| compound | symmetry | case | method | remark | result | experiment |
|---|---|---|---|---|---|---|
| SrPbHf2O6 | #123 | - | MACE-MPA-0 (machine-learned potential) | without LO-TO splitting | top zone-centre optical mode 769 cm⁻¹ | - |
| GeSi2O6 | #21 | - | DFT-PBEsol | - | enthalpy of formation -2.35 eV per atom | - |
| FePtNi6 | #123 | - | DFT-PBE | - | total magnetic moment per atom 0.86 Bohr magnetons per atom | - |
| H4NF | P63mc | - | DFT-PBEsol | - | average volume per atom 10.0 Å3/atom | volume = 10.17 Å³/atom (diffraction) |
| GeSi3C4 | #8 | - | DFT-PBE | doubtful: it includes the strain energy of another functional's geometry | enthalpy of formation -0.07 eV per atom | - |
| zinc hexafluorostannate (ZnSnF6) | #6 | +2% biaxial strain in the (100) plane | HSE06@PBE | - | theoretical minimum direct band gap 4.025 eV | - |
| Hf3GeO8 | #38 | - | DFT-PBEsol | - | average volume per atom 10.7 Å3/atom | - |
| TaTiCo6 | #187 | - | PET-OMat-S (machine-learned potential) | - | enthalpy of formation -0.25 eV per atom | - |
| rutile titanium dioxide | - | +4.5% shear strain between [001] and [100] | PET-MAD-S 1.6 (machine-learned potential) | - | ΔE vs. the undeformed cell 8.036 meV per atom; shear stress τ 5.479 GPa | - |
| SrVGe2O7 | #63 | - | PBE+U | - | average volume per atom 14.4 Å3/atom | - |
| Al3P2As | #8 | - | PET-OMat-S (machine-learned potential) | - | VRH shear modulus G 43.92 GPa; VRH-averaged elastic modulus E 110.8 GPa; highest zone-center phonon frequency of the computed cell 423.1 cm⁻¹; ΔE relative to the Imm2 configuration 2.182 meV per atom | - |
| Sr2TiSnO6 | #124 | - | SevenNet-l3i5 (machine-learned potential) | - | average volume per atom 13.0 Å3/atom | - |
| CdCo3O4 | Pm-3m | - | PET-OMat-S (machine-learned potential) | not the ground state; without LO-TO splitting | top zone-centre optical mode 526 cm⁻¹ | - |
| molybdenum ditelluride (MoTe2) | - | 2D form, +1.6% uniaxial strain in its plane, at right angles to a shortest lattice vector, other dimensions held | DFT-r2SCAN | - | ΔE vs. the undeformed cell 2.182 meV per atom; uniaxial stress (tension positive) 1.332 N/m | - |
| Cu2Pt3 | #164 | - | EAM (force field) | - | incompressibility 204 GPa | - |
| HfGeSi2O8 | #12 | - | DFT-PBEsol | without LO-TO splitting | top zone-centre optical mode 862 cm⁻¹ | - |